Simulation summary

- Fe2MnCoPd2Ni2 in Pmmm, 2 + 2 superlattice: PBEsol formation energy from the elements 0.02 eV/atom
- ordered InP0.5Sb0.5 in R3m, no. 160: SevenNet-0 (machine-learned potential) formation energy from the elements -0.12 eV/atom
- BaFCl in P4/nmm, no. 129: HSE06@PBE calculated band-gap energy 6.81 eV
- AsSbSe2Te, two-dimensional crystal: HSE03 calculated band-gap energy 1.10 eV
- ScNbRuFe in P4mm: LDA DOS within ~0.4 eV of EF 0.533 states/eV per atom
- Co4Mn2TiSb in P4/mmm, 1 + 1 superlattice: r²SCAN (remark: doubtful) magnetic moment per atom 1.38 μB/atom
- InBN2 in P3m1, no. 156: PET-OMAD-S (machine-learned potential) Γ-point frequency of the computational cell's topmost phonon branch 1132 cm^-1
- C15 CaIr2 in Fd-3m, no. 227: PET-OMAD-S (machine-learned potential) formation energy from the elements -0.41 eV/atom
- BaPtAl in P-6m2, no. 187: PBEsol volume 26.5 Å3/atom
- CoRhNi2Cu2 in P3m1, no. 156, (1,1) superlattice: PBEsol magnetic moment per atom 0.53 μB/atom
- HfZrS2SeTe in Cm, no. 8, (1,1) superlattice: r2SCAN+D3(BJ) average distance between Hf and its 6 nearest neighbours 2.585 Å, average distance between Zr and its 6 nearest neighbours 2.747 Å
- Sc2InN3 in Immm: PBE formation energy from the elements -1.13 eV/atom
- Cs2SnGeBr6 in P4/mmm, no. 123, (1,1) superlattice: HSE06 calculated band-gap energy 0.51 eV [experiment: Cs2SnGeBr6 (alloy, Pm-3m): band gap 1.9 eV (diffuse reflectance)]
- FeSeS in P2_12_12, no. 18, (2,2) superlattice: PET-OMat-S+D3(BJ) (machine-learned potential) VRH shear modulus G 110.2 GPa, Young's modulus (Voigt–Reuss–Hill average) 265.7 GPa, VRH Poisson's ratio 0.206, vL (polycrystal) 6.877 km/s, S-wave velocity of the polycrystalline material 4.184 km/s, Debye temperature (elastic) 562.0 K
- AlGa2P3 in P3m1, no. 156: MACE-MPA-0 (machine-learned potential) formation energy from the elements -0.50 eV/atom
- Li2Ag4SnGe in P4/nmm, 2 + 2 superlattice: PET-OMat-S (machine-learned potential) formation energy from the elements -0.21 eV/atom
- Al in Fm-3m: EAM (force field) volume 16.6 Å3/atom [experiment: volume 16.60 Å³/atom (diffraction)]
- ordered Si0.5Ge0.5C3 in P-4m2, no. 115, (1,1) superlattice: PBE static dielectric constant ε0 9.0
- InAlO3 in R3c, no. 161: SevenNet-l3i5 (machine-learned potential) formation energy from the elements -2.23 eV/atom
- CoNiCu2Al4 in P4/mmm, no. 123, (1,1) superlattice: PBE magnetic moment per atom 0.06 μB/atom
- BiSbSeTe2, sheet: SevenNet-l3i5+D3(BJ) (machine-learned potential) formation energy from the elements -0.18 eV/atom
- AlGaP2 in P-4m2, 2 + 2 superlattice: PBEsol+D3(BJ) volume 20.1 Å3/atom
- TaWCN in P3m1, no. 156, (1,1) superlattice: PET-OMat-S (machine-learned potential) formation energy from the elements -0.04 eV/atom
- ordered AlSb0.5As0.5 in P-4m2, no. 115, (1,1) superlattice: RPBE directional harmonic mean hole mass ⟨1/mh*⟩⁻¹ 0.188 m_e
- PbSe, sheet, two layers, turned 180°, Pb over Pb: r²SCAN calculated Eg^dir 0.731 eV
- body-centered cubic vanadium: PBE a 2.998 Å, crystal density 6.277 g/cc, avg. NN distance rNN 2.597 Å, average distance between V and its 8 nearest neighbours 2.597 Å [experiment: a = 3.039 Å (bcc, 298 K), density 6100 kg/m³ (at STP)]
- FeCoPtNi in P4/mmm, no. 123: PET-OMat-S (machine-learned potential) K0 188 GPa
- BiSbSe3, sheet, two layers, turned 180°, Se over a deeper Se: r2SCAN+D3(BJ) (remark: doubtful) ionization energy 5.56 eV
- SnS2 (tin disulfide), two-dimensional crystal, bilayer, 180° twist, S on top of S: r2SCAN+D3(BJ) ionization energy 7.06 eV
- SnGeSeTe in Pmc2_1, no. 26: r²SCAN (remark: doubtful: it includes the strain energy of another functional's geometry) formation energy from the elements -0.18 eV/atom
- InS (indium monosulfide), two-dimensional crystal, double layer, 180° relative rotation, S facing a hollow of the other layer: PBE+D3(BJ) EA 4.74 eV
- monoclinic YHO2: PBEsol formation energy from the elements -2.75 eV/atom